With MACE-MPA-0 (machine-learned potential), we obtain for Sr2HfZrO6 [Pmna] an enthalpy of formation of -3.48 eV per atom.
Calculations on the (0001) surface of alpha-quartz SiO2 [P3121] (5.5 Å film) with r2SCAN (remark: doubtful: it includes the strain energy of another functional's geometry) yield a specific surface energy of 2.49 J m-2. As measured, SiO2 (quartz, P3121) has a mean surface energy of 0.78 J/m² (powder).
Calculations on a nanosheet of 1T-hafnium disulfide [P-3m1] (1L) with LDA yield an ionization potential of 6.39 eV.
With r2SCAN, we obtain for a substitutional thallium impurity at the lead site in a sheet of lead iodide (on 1 of 12 sublattice sites) an E_vac − E_CBM of 5.80 eV.
Calculations on In3NPAs [P3m1] with r2SCAN+D3(BJ)-ATM yield a D(E) averaged from about 0.4 eV below to about 0.4 eV above E_F of 0.084 states/eV per atom.
Calculations on Ni2Zn3Si [Fd-3m] with PBEsol (remark: doubtful) yield a D(E) averaged from about 0.4 eV below to about 0.4 eV above E_F of 0.317 states/eV per atom.
Calculations on Ga2Al2PSb3 [Pm] with PBE yield a calculated electronic gap between occupied and empty levels of 0.048 eV.
With PBEsol, we obtain for LiAg2Br3 [Cmmm] a unit-cell parameter a of 5.633 Å, a b-axis lattice constant of 16.92 Å, a cell length c of 5.635 Å, a theoretical density of 5.720 g/cc, an avg. NN distance r_NN of 2.793 Å and a shortest nearest-neighbor distance of 2.759 Å.
Calculations on MgCdF4 [P4/mmm] with GW (G0W0 from PBE) yield a calculated energy gap of 6.90 eV.
With MACE-MPA-0+D3(BJ) (machine-learned potential), we obtain for In3GaSe4 [Pm] a bulk elastic modulus of 29 GPa.
Calculations on the (100) surface of GeSi3 [Pmn21] (3.9 Å film, hydrogen-capped) with PBEsol yield a nucleus-to-nucleus film thickness excluding hydrogen atoms of 1.918 Å and a minimum pair distance r_min (H atoms omitted) of 2.339 Å.
With PBEsol, we obtain for a substitutional tin impurity at the scandium site in InScN2 [P3m1] ((0001)-oriented, in-plane biaxial strain of -1%, 1 of 9 sites doped) a unit-cell parameter a of 3.500 Å, a cell length c of 5.577 Å, a mean dopant-site bond length (CN = 4) of 2.092 Å and a ΔV_atom/V_atom of 0.839 %.
With optB88-vdW, we obtain for MgZnO2 [Pmc21] (remark: doubtful: it includes the strain energy of another functional's geometry) an enthalpy of formation of -2.36 eV per atom.
Calculations on Fe4Pt4Ni3Pd [P1] with PBEsol yield a D(E) averaged from about 0.4 eV below to about 0.4 eV above E_F of 0.970 states/eV per atom, a spin polarization P close to the Fermi level of -50.10 % and a maximum local spin moment of 2.981 Bohr magnetons.
Calculations on a nanosheet of GeBiSbTe4 [R3m] (1L) with rev-vdW-DF2 yield an avg. NN distance r_NN of 3.019 Å, a thickness excluding van der Waals radii of 10.99 Å and a unit-cell parameter a of 4.299 Å.
With PBEsol, we obtain for N substituting for O in cubic SrTiO3 [Pm-3m] (1 in 24) a unit-cell parameter a of 3.899 Å, a mean dopant-site bond length (CN = 2) of 1.953 Å and a ΔV_atom/V_atom of 0.511 %.
With PBEsol, we obtain for the (100) facet of beta-GaAlO3 (5.8 Å thick layer) an ionization potential of 6.86 eV.
With PBE, we obtain for the (110) facet of MnFeNi2 [P4/mmm] (3.7 Å thick layer) a D(E) averaged from about 0.2 eV below to about 0.2 eV above E_F of 0.978 states/eV per atom, a spin polarization P close to the Fermi level of -53.87 % and a maximum local spin moment of 3.820 Bohr magnetons.
With r2SCAN, we obtain for a substitutional tantalum impurity at the molybdenum site (next to 6 Mo and 2 Ti) in Ti2Mo5 [Fmmm] (10% Ta doping) a D(E) averaged from about 0.4 eV below to about 0.4 eV above E_F of 0.835 states/eV per atom.
With PBEsol, we obtain for the (11-20) surface of Ga4AlSb5 [R3m] (4.3 Å film) an ionization potential of 4.88 eV.
With PBE, we obtain for zinc-blende SiGe [F-43m] a unit-cell parameter a of 5.597 Å, a theoretical density of 3.814 g/cc, an avg. NN distance r_NN of 2.424 Å and a mean Ge–neighbor distance (4 nearest neighbors) of 2.424 Å.
Calculations on a neutral Pd vacancy in NaPd3O4 [Pm-3n] (32-atom cell) with r2SCAN (remark: doubtful) yield a D(E) averaged from about 0.4 eV below to about 0.4 eV above E_F of 0.584 states/eV per atom.
Calculations on GeBi2Se2Te2 [R3m] with r2SCAN+rVV10 yield a m_h* (harmonic average over directions) of 0.850 mₑ.
With HSE06@PBE, we obtain for the (001) facet of scrutinyite-type tin dioxide (13.1 Å thick layer) an E_vac − E_CBM of 6.46 eV. As measured, SnO2 (P42/mnm) has an electron affinity of 4.8 eV.
With PBEsol, we obtain for the (001) surface of ZrHfO4 [P2/c] (7.9 Å film) an avg. NN distance r_NN of 2.050 Å, an extent of the slab's atomic coordinates along the surface normal of 6.270 Å and a shortest nearest-neighbor distance of 2.042 Å.
With r2SCAN, we obtain for the (100) facet of TiGeSi [Fdd2] (4.9 Å thick layer) an avg. NN distance r_NN of 2.352 Å, an extent of the slab's atomic coordinates along the surface normal of 3.210 Å and a shortest nearest-neighbor distance of 2.274 Å.
Calculations on Ti4NbN5 [R-3m] with PBEsol yield a D(E) averaged from about 0.4 eV below to about 0.4 eV above E_F of 0.436 states/eV per atom.
Calculations on K2S [Fm-3m] with PET-OMat-S+D3(BJ) (machine-learned potential) yield a cell volume per atom of 33.0 Å³ per atom. As measured, it has a volume of 33.65 Å³/atom (diffraction).
Calculations on the (001) facet of rocksalt manganese(II) oxide (13.0 Å thick layer) with PET-OMat-S (machine-learned potential) (remark: not the ground state) yield a specific surface energy of 0.54 J m-2.
Calculations on Ta2WMo2 [Fmmm] with r2SCAN yield a unit-cell parameter a of 3.189 Å, a b-axis lattice constant of 4.609 Å, a cell length c of 22.60 Å, a theoretical density of 14.75 g/cc, an avg. NN distance r_NN of 2.729 Å and a shortest nearest-neighbor distance of 2.701 Å.
With GFN1-xTB (tight binding), we obtain for a substitutional bismuth impurity at the silicon site (site 4 of 4) in SnSi4Ge5 [Cm] (on 1 of 12 sublattice sites) a calculated largest energy gap near the Fermi level of 0.353 eV and a calculated electronic gap between occupied and empty levels of 0.000 eV.
With AM05, we obtain for ScS [R-3m] (under +3% of biaxial strain in the (111) plane) a D(E) averaged from about 0.4 eV below to about 0.4 eV above E_F of 0.547 states/eV per atom.